| compound | space group | theory | result | measured |
|---|---|---|---|---|
| Sc2NiAl4Ge2 | #139 | PET-OMat-S (machine-learned potential) | shear modulus (Hill average) 52.14 GPa; Young's modulus (Hill average) 131.2 GPa; elastic constant C11 157.8 GPa; elastic constant C12 51.08 GPa; elastic constant C13 54.44 GPa; elastic constant C33 181.8 GPa | - |
| NiMo7 | #123 | MACE-MPA-0 (machine-learned potential) | shear modulus (Hill average) 76.77 GPa; Young's modulus (Hill average) 209.9 GPa; elastic constant C11 379.3 GPa; elastic constant C12 204.3 GPa; elastic constant C13 212.7 GPa; elastic constant C33 354.1 GPa | - |
| Ni3Zn | #139 | CHGNet 0.3.0 (machine-learned potential) | shear modulus (Hill average) 36.75 GPa; Young's modulus (Hill average) 101.9 GPa; elastic constant C11 174.0 GPa; elastic constant C12 136.0 GPa; elastic constant C13 139.7 GPa; elastic constant C33 167.7 GPa | - |
| VCu | #123 | PET-OMat-S (machine-learned potential) | shear modulus (Hill average) 45.19 GPa; Young's modulus (Hill average) 123.9 GPa; elastic constant C11 232.9 GPa; elastic constant C12 119.8 GPa; elastic constant C13 129.7 GPa; elastic constant C33 214.9 GPa | - |
| Zr4N | #64 | MACE-MPA-0 (machine-learned potential) | shear modulus (Hill average) 44.35 GPa; Young's modulus (Hill average) 117.8 GPa; Poisson's ratio (Hill average) 0.328; longitudinal speed of sound in a polycrystal 5.165 km/s; transverse speed of sound in a polycrystal 2.615 km/s; elastic Debye temperature 324.8 K | - |
| ceria (CeO2) | Fm-3m | GGA-PBEsol | shear modulus (Hill average) 80.78 GPa; Young's modulus (Hill average) 212.6 GPa; elastic constant C11 357.8 GPa; elastic constant C12 110.1 GPa; elastic constant C44 60.28 GPa | shear modulus = 82.7 GPa (cubic fluorite, ceramic, ultrasonic shear sound speed and XRD density), Young's modulus = 249 GPa (fluorite, polycrystal, 298 K), C11 = 403 GPa (Brillouin scattering), C12 = 105 GPa (fluorite, single crystal, 298 K), C44 = 60 GPa (Brillouin scattering) |
| PbSn2Se2Te | #156 | PET-OMAD-S (machine-learned potential) | shear modulus (Hill average) 23.05 GPa; Young's modulus (Hill average) 59.34 GPa; elastic constant C11 77.09 GPa; elastic constant C12 24.21 GPa; elastic constant C13 38.62 GPa; elastic constant C33 61.56 GPa | - |
| SrEuGa8 | C2/m | MACE-MPA-0 (machine-learned potential) | shear modulus (Hill average) 20.37 GPa; Young's modulus (Hill average) 52.78 GPa; Poisson's ratio (Hill average) 0.296; longitudinal speed of sound in a polycrystal 3.363 km/s; transverse speed of sound in a polycrystal 1.812 km/s; elastic Debye temperature 217.1 K | - |
| RbAgC2 | #123 | GGA-PBEsol | shear modulus (Hill average) 14.34 GPa; Young's modulus (Hill average) 37.06 GPa; elastic constant C11 25.23 GPa; elastic constant C12 13.66 GPa; elastic constant C13 1.31 GPa | - |
| CsSrBiBr6 | #163 | PET-MAD-S 1.6 (machine-learned potential) | shear modulus (Hill average) 2.97 GPa; Young's modulus (Hill average) 8.08 GPa; elastic constant C11 19.92 GPa; elastic constant C12 13.82 GPa; elastic constant C13 8.88 GPa; elastic constant C33 7.33 GPa | - |
| IrTl2SbO8 | #65 | MACE-MPA-0 (machine-learned potential) | shear modulus (Hill average) 41.17 GPa; Young's modulus (Hill average) 110.1 GPa; Poisson's ratio (Hill average) 0.337; longitudinal speed of sound in a polycrystal 4.416 km/s; transverse speed of sound in a polycrystal 2.189 km/s; elastic Debye temperature 305.7 K | - |
| VMn3Se6 | #148 | SevenNet-0 (machine-learned potential) | shear modulus (Hill average) 26.72 GPa; Young's modulus (Hill average) 66.96 GPa; elastic constant C11 79.16 GPa; elastic constant C12 23.95 GPa; elastic constant C13 30.05 GPa; elastic constant C33 80.58 GPa | - |